Computed values

BePr<sub>2</sub>CaO<sub>5</sub> (Pna2<sub>1</sub>, #33) by HSE06 hybrid DFT (remark: 4f levels left out) → computed min. direct gap 5.51 eV
HgCu<sub>2</sub>SiSe<sub>2</sub>S<sub>2</sub> (C2, #5) by HSE06 hybrid DFT → computed min. direct gap 1.20 eV
Mg<sub>2</sub>SrP<sub>2</sub> (P-3m1, #164) by HSE06 hybrid DFT → computed min. direct gap 2.99 eV, computed band gap in the presence of spin-orbit coupling 2.09 eV, theoretical density 2.85 g/cm^3, formation energy ΔE<sub>cp</sub> relative to the most competing phases -123 meV atom⁻¹
IrSbTe (P2<sub>1</sub>3, #198) by HSE06 hybrid DFT → computed min. direct gap 1.61 eV, computed band gap in the presence of spin-orbit coupling 1.22 eV
Ta<sub>4</sub>InBi<sub>3</sub>O<sub>16</sub> (P1, #1) by r2SCAN meta-GGA → computed min. direct gap 3.50 eV
petedunnite (ZnCaSi<sub>2</sub>O<sub>6</sub>) (C2/c, #15) by HSE06 hybrid DFT → computed min. direct gap 6.36 eV
aluminum monoselenide (R3m, #160) by HSE06 hybrid DFT → computed min. direct gap 2.98 eV
InScSe<sub>3</sub> (Cmc2<sub>1</sub>, #36) by HSE06 hybrid DFT → computed min. direct gap 1.84 eV
Nd<sub>3</sub>NS<sub>3</sub> (Pnma, #62) by HSE06 hybrid DFT (remark: 4f levels left out) → computed min. direct gap 1.91 eV, computed band gap in the presence of spin-orbit coupling 1.90 eV
Zn<sub>3</sub>CdS<sub>4</sub> (Pmn2<sub>1</sub>, #31) by r2SCANh → computed min. direct gap 3.02 eV, computed band gap in the presence of spin-orbit coupling 3.01 eV, theoretical density 4.34 g/cm^3, formation energy ΔE<sub>cp</sub> relative to the most competing phases 8 meV atom⁻¹ [experimental value: Cd0.25Zn0.75S (alloy, P63mc): band gap = 3.2 eV (film, optical absorption)]
CuCa<sub>2</sub>O<sub>2</sub>Cl (R-3m, #166) by HSE06 hybrid DFT → computed min. direct gap 4.28 eV
Fe<sub>2</sub>La<sub>2</sub>BaO<sub>7</sub> (I4/mmm, #139) by r2SCAN meta-GGA → computed min. direct gap 1.86 eV